First-principles data

HfIn2Pt2 (C2/m) by HSE06 -> V/N 20.1 A^3/atom
tetragonal Rh2ZnIn (No. 123), biaxially strained by -1% in the (110) plane by HSE06 -> density of states within about 0.2 eV of the Fermi energy 0.261 states/eV per atom, average Fermi velocity 7.631 10⁵ m/s, total energy per atom referenced to zero strain 3.256 meV per atom, average in-plane normal stress (+ tensile, − compressive) -3.572 GPa
tetragonal Au3ZnGa2 (No. 123) by MACE-MPA-0 (machine-learned potential) -> E_f -0.12 eV atom⁻¹
orthorhombic dicobalt nitride (No. 58), sheared by +3.6% between the [001] and [100] axes by r2SCAN -> lowest q = 0 optical phonon frequency ν_opt (minus sign if imaginary) 120.3 cm-1
tetragonal ordered Sn0.125Ge0.125Si0.75 (No. 111) by r2SCAN -> V/N 22.0 A^3/atom
WC-type ruthenium monoboride, biaxially strained by +2.4% in the (11-20) plane by r2SCAN -> lattice strain Δd/d0 of the (11-20) planes -1.349 %
rhombohedral BaPdZnIn (No. 160) by PET-OMAD-S (machine-learned potential) -> lowest q = 0 optical phonon frequency ν_opt (minus sign if imaginary) 62.37 cm-1
tetragonal SrAg2Ga2 (No. 139) by PET-MAD-S 1.6 (machine-learned potential) (remark: doubtful: it relaxed to a cell whose proportions differ from the given one's by over 8%) -> E_f -0.37 eV atom⁻¹
monoclinic NaCrTiS4 (No. 8), at 10 GPa by PBEsol+DMFT -> calculated band-gap energy 0.88 eV
Cr3Si-type Nb3Rh, biaxially strained by -2% in the (111) plane by MACE-MPA-0 (machine-learned potential) -> V/N 17.0 A^3/atom; vs measured: unstrained Nb3Rh (Pm-3n): volume = 16.73 Å³/atom (diffraction)
CuGaSeS (Cc) by r2SCAN+D3(BJ)-ATM -> E_f -0.66 eV atom⁻¹
rhombohedral aluminum monoxycarbide (No. 166) by MS0 -> E_f -1.40 eV atom⁻¹
hexagonal ScAgGa (No. 187), +1.5% strain along [1-100], no Poisson relaxation by PBEsol (remark: without LO-TO splitting) -> top zone-centre optical mode 210 cm-1
ZrPd (P4/nmm), on the lattice of TaPd by r2SCAN (remark: without LO-TO splitting) -> top zone-centre optical mode 252 cm-1
n = 3 Ruddlesden–Popper Sr4Ti3O10, biaxially strained by -0.5% in the (001) plane by HSE06 -> calculated band-gap energy 3.31 eV; vs measured: Sr4Ti3O10 (I4/mmm): band gap = 3.39 eV (film, 49.3 nm, in the basal plane, ellipsometry and reflectivity)
RbBrF2 (P63/mmc), +2.25% shear strain between [0001] and [1-100] by PBEsol (remark: without LO-TO splitting) -> top zone-centre optical mode 507 cm-1
CsCd2BO3Cl2 (R32) by PBEsol -> direction-averaged hole mass mh (harmonic mean) 2.098 mₑ, arithmetic mean of the Voigt and Reuss shear moduli 8.07 GPa, Young's modulus (Voigt–Reuss–Hill average) 21.80 GPa, C11 58.70 GPa, C12 26.16 GPa, C13 16.50 GPa
trigonal Sc6O (No. 162), at 2 GPa by PBEsol -> lowest q = 0 optical phonon frequency ν_opt (minus sign if imaginary) 155.8 cm-1
monoclinic copper indium oxide (No. 12) by HSE06 -> calculated band-gap energy 1.68 eV
tetragonal ordered Mg0.8Cd0.2S (No. 119) by HSE06 -> calculated band-gap energy 3.77 eV
tetragonal Sc2TaNbGe2 (No. 115) by PET-MAD-S 1.6 (machine-learned potential) (remark: without LO-TO splitting) -> top zone-centre optical mode 229 cm-1
cubic Ti6Nb2CN (No. 225) by HSE06 -> E_f -0.58 eV atom⁻¹
V2Pt3Pd (Pmm2) by PBEsol+DMFT -> calculated band-gap energy 0.00 eV
tetragonal CaMgGa3 (No. 119), lattice fixed to that of CaZnGa3 by AM05 -> density of states within about 0.2 eV of the Fermi energy 0.232 states/eV per atom
trigonal Ga2NP (No. 156), +2.4% (10-10) biaxial strain, out-of-plane dimension fixed by PBEsol (remark: doubtful) -> electron-phonon resistivity at 300 K 42.4 uOhm cm
orthorhombic ZnInNO (No. 26) by HSE06 -> calculated band-gap energy 1.34 eV
tetragonal SnGeSi4 (No. 119) by PBEsol -> elastic Debye temperature θD 428.9 K
monoclinic GaAl2N2As (No. 4) by r2SCAN -> electron effective mass 0.22 mₑ
cubic MgY3C (No. 221) by PBEsol -> density of states within about 0.2 eV of the Fermi energy 1.387 states/eV per atom
beta-GaS (P63/mmc), +1.12% shear strain between [1-100] and [11-20] by r2SCAN+D3(BJ) -> lowest q = 0 optical phonon frequency ν_opt (minus sign if imaginary) 21.59 cm-1
In2Ga2AlP5 (I-4m2) by r2SCAN (remark: without LO-TO splitting) -> top zone-centre optical mode 440 cm-1
monoclinic Zn7Se2Te5 (No. 12) by PBEsol -> E_f -0.23 eV atom⁻¹